| Compound | Symmetry | Theory | V/N [Å3/atom] | experiment |
|---|---|---|---|---|
| Cl5Fr2OW | I4mm, No. 107 | r²SCAN | 31.4 | - |
| MgSb2O6 | C2/m | rMS-RPBEl | 12.9 | MgSb2O6 (P42/mnm): volume = 10.97 Å³/atom (diffraction) |